{"formula": "Li2MgGeSe3S", "sg": "P1, #1", "xc": "r²SCAN", "largest normal-mode wavenumber at the simulation cell's Brillouin-zone center [cm-1]": 377.0, "alloy formation enthalpy from the I-4 parent compounds Li2MgGeS4 and Li2MgGeSe4 [meV per atom]": 2.592}
{"formula": "ordered Mo0.5W0.5Rh3", "sg": "P-6m2, #187", "xc": "PET-OMAD-S (machine-learned potential)", "shear modulus (VRH average) [GPa]": 129.4, "Young's modulus (Voigt–Reuss–Hill average) [GPa]": 337.4, "largest normal-mode wavenumber at the simulation cell's Brillouin-zone center [cm-1]": 244.2, "alloy formation enthalpy from the P63/mmc parent compounds WRh3 and MoRh3 [meV per atom]": 0.683, "ν (Hill average)": 0.303, "longitudinal wave speed c_L in a polycrystal [km/s]": 5.831}
{"formula": "Sc6YBiO12", "sg": "R-3, #148", "xc": "GGA-PBEsol", "minimum optical phonon frequency ω_min at the Γ point (imaginary modes negative) [cm-1]": 41.08, "average electronic part of the relative permittivity": 4.984, "n_avg (long-wavelength limit, mean over directions)": 2.232, "optical birefringence (extraordinary minus ordinary)": 0.051}
{"formula": "Al4BAs3Sb2", "sg": "Cm", "case": "on the lattice of Ga4BAs3Sb2", "xc": "HSE", "computed energy band gap [eV]": 1.25}
{"formula": "L12 Fe3Ge", "case": "uniaxially strained by -3% along [111], zero transverse strain", "xc": "HSE", "density of states N(E) averaged over approximately E_F ± 0.2 eV [states/eV per atom]": 0.305, "spin polarisation of the electronic states near the Fermi level [%]": -20.75, "maximum local spin moment [μ_B]": 3.003, "uniaxial stress (+ tensile, − compressive) [GPa]": -9.618, "measured": "unstrained Fe3Ge (Pm-3m): ordered moment = 2.2 μB (for Fe, magnetization and Mossbauer spectroscopy)"}
{"formula": "lanthanum silver oxysulfide", "sg": "Cmme, #67", "xc": "GGA-PBEsol", "remark": "without LO-TO splitting", "highest phonon wavenumber at q = 0 (without LO–TO splitting) [cm-1]": 460}
{"formula": "Ga2SiSe", "sg": "I-42d, #122", "xc": "DD-RSH-CAM", "computed minimum vertical band gap [eV]": 1.844}
{"formula": "LaRu2SiAs", "sg": "I4mm, #107", "case": "under biaxial strain of +1% in the (001) plane", "xc": "HSE", "computed energy band gap [eV]": 0.00}
{"formula": "MgZnSn", "sg": "P6_3mc, #186", "xc": "r²SCAN", "ρ_ph(300 K) in the ab plane [micro-ohm cm]": 29.19, "phonon contribution to the c-axis resistivity at room temperature [micro-ohm cm]": 28.55, "λ_ep": 0.483, "electronic mean free path at room temperature [nm]": 8.533}
{"formula": "β-Bi2Pd", "xc": "r²SCAN", "formation enthalpy [eV/atom]": -0.15}
{"formula": "ZrGaAl2", "sg": "I4/mmm", "case": "at 15 GPa", "xc": "GGA-PBEsol", "remark": "without LO-TO splitting", "highest phonon wavenumber at q = 0 (without LO–TO splitting) [cm-1]": 363}
{"formula": "TaWN2", "sg": "P-6, #174", "xc": "r2SCAN+SOC", "volume [Å3/atom]": 11.2}
{"formula": "ordered Mg0.5Zn0.5Hf", "sg": "P4mm, #99", "xc": "r2SCAN+SOC", "formation enthalpy [eV/atom]": -0.10}
{"formula": "RuPt", "sg": "P4/mmm", "xc": "HSE", "remark": "without LO-TO splitting", "highest phonon wavenumber at q = 0 (without LO–TO splitting) [cm-1]": 209}
{"formula": "CoPtSe4", "sg": "P2/m, #10", "case": "uniaxial [010] strain of +3%", "xc": "GGA-PBEsol", "density of states N(E) averaged over approximately E_F ± 0.2 eV [states/eV per atom]": 0.349}
{"formula": "HfPdAgCd", "sg": "F-43m, #216", "xc": "r²SCAN", "formation enthalpy [eV/atom]": -0.30}
{"formula": "Ti6PtAu", "sg": "Pm-3, #200", "xc": "rSCAN", "density of states N(E) averaged over approximately E_F ± 0.2 eV [states/eV per atom]": 1.062}
{"formula": "WCuSe2", "sg": "P6_3mc, #186", "xc": "v2-sregTM", "density of states N(E) averaged over approximately E_F ± 0.2 eV [states/eV per atom]": 0.417}
{"formula": "Pd2CuIn", "sg": "P4/mmm, #123", "xc": "GGA-PBEsol", "ρ(300 K) [micro-ohm cm]": 6.8}
{"formula": "TaWGe2Si2", "sg": "Cmmm", "xc": "GGA-PBEsol", "ρ(300 K) [micro-ohm cm]": 13.2}
{"formula": "rutile MgF2", "sg": "P42/mnm", "case": "started as rutile", "xc": "GGA-PBEsol", "computed energy band gap [eV]": 6.92, "measured": "optical gap = 11.8 eV (single crystal)"}
{"formula": "TiVTaC3", "sg": "Imm2, #44", "xc": "SevenNet-l3i5 (machine-learned potential)", "minimum optical phonon frequency ω_min at the Γ point (imaginary modes negative) [cm-1]": 122.5}
{"formula": "CaPt3Ga4", "sg": "P4/mmm, #123", "xc": "HSE", "computed energy band gap [eV]": 0.00}
{"formula": "MgCd2ZnSe4", "sg": "Pm, #6", "case": "at a pressure of 0.5 GPa", "xc": "r²SCAN", "volume [Å3/atom]": 26.4}